orthorhombic KO3Cl (Pnma, #62), (100) surface, 13.8 Å film | PBE | electron affinity: 1.17 eV
monoclinic Ge2N2O (Cc, #9) | PBEsol (remark: doubtful) | E_f: -0.64 eV atom⁻¹
tetragonal GeHf3O8 (P-4m2, #115) | revTPSS (remark: doubtful: it includes the strain energy of another functional's geometry) | E_f: -2.78 eV atom⁻¹
tetragonal Zr2GaBiTe2 (P-4m2, #115), neutral gallium-on-tellurium antisite (Ga_Te), 24-atom cell, from the pure elements | PET-MAD-S 1.6 (machine-learned potential) | E_form: 1.55 eV
rutile-type ZrO2, (001) surface, 9.7 Å film | rigid-ion Morse (force field) | surface energy per unit area: 2.95 J m⁻² [measured: ZrO2 (amorphous): mean surface energy 0.5 J/m² (surface in air, drop solution calorimetry)]
PtAl, slab cut parallel to the (001) plane, about 10 Å thick, with Co for the outermost Al | PBE | theoretical band gap E_g: 0.00 eV
SrPbHfTiO6 (I-4) | SevenNet-0 (machine-learned potential) | E_f: -2.88 eV atom⁻¹
Zr3CN (R3c), S substituting for C, 12.5% S | PBE | electronic DOS in a window of about ±0.4 eV centered on the Fermi energy: 0.586 states/eV per atom
hexagonal TiCrP (P-62m, #189), arsenic incorporated on the phosphorus sublattice (As_P) (6-fold site), 16.7% As | WC+SOC | electronic DOS in a window of about ±0.4 eV centered on the Fermi energy: 0.646 states/eV per atom
thenardite (Na2SO4), neutral sulfur vacancy (V_S), 28-atom cell, from the pure elements | BLYP (remark: doubtful: it includes the strain energy of another functional's geometry) | E_form: 12.65 eV
monoclinic BaZrFe4P4 (C2/m, #12) | PBE | minimum interatomic distance: 2.152 angstrom
tetragonal SnSi11 (P-4m2, #115) | HSE06 | theoretical maximum gap around the Fermi energy: 0.860 eV | theoretical HOMO-LUMO gap: 0.860 eV
ZnO (F-43m), Hg substituting for Zn, 1 in 16 | HSE06@PBE | theoretical maximum gap around the Fermi energy: 1.985 eV | theoretical HOMO-LUMO gap: 1.985 eV [measured: undoped ZnO (zinc blende, F-43m): band gap 3.27 eV]
GeBiSbTe4 (R3m), sheet, 1 layer | optB88-vdW (remark: doubtful) | ionization energy: 4.88 eV
AgAl6 (R-3), (11-20) surface, 11.3 Å film | PET-MAD-S 1.6 (machine-learned potential) | surface energy per unit area: 1.09 J m⁻²
3R-MoS2 (R3m, #160), free-standing 2D crystal, 4 layers | PBEsol | theoretical smallest direct gap: 1.445 eV
Ga-I, (010) surface, 15.3 Å film | PBEsol | surface energy per unit area: 1.02 J m⁻² [measured: Ga (Cmce): mean surface energy 0.77 J/m² (293 K)]
monoclinic Ge2BiSb3Te8 (Cm, #8) | PBEsol | E_f: -0.03 eV atom⁻¹
δ′-NbN (P63/mmc, #194), (10-10) surface, 5.2 Å film | PET-OMAD-S (machine-learned potential) | surface energy per unit area: 1.85 J m⁻²
trigonal FeI2 (P-3m1, #164) | LDA | electronic DOS in a window of about ±0.2 eV centered on the Fermi energy: 1.413 states/eV per atom | mean Fermi velocity ⟨v_F⟩: 0.774 10⁵ m/s | spin polarization near the Fermi level: -99.77 % | highest spin moment of any atom: 3.413 μB [measured: ordered moment 3.7 μB (CdI2 type, for Fe)]
hexagonal TaNbN2 (P-6, #174), boron incorporated on the nitrogen sublattice (B_N), 1 in 18 | PBEsol | a-axis lattice constant: 5.199 angstrom | cell parameter along the c axis: 5.802 angstrom | average bond length at the dopant site (5 nearest neighbors): 2.165 angstrom | change in average atomic volume: 0.805 %
trigonal BiYO3 (P3m1, #156), (11-20) surface, 7.5 Å film | PBEsol | ionization energy: 4.44 eV
AlB2-type MgB2 (P6/mmm, #191) | PBE | atomic volume: 9.6 Å³/atom [measured: volume 9.68 Å³/atom (diffraction)]
monoclinic Au5Ag (C2/m, #12), (110) surface, 8.2 Å film | PBEsol | surface energy per unit area: 1.29 J m⁻²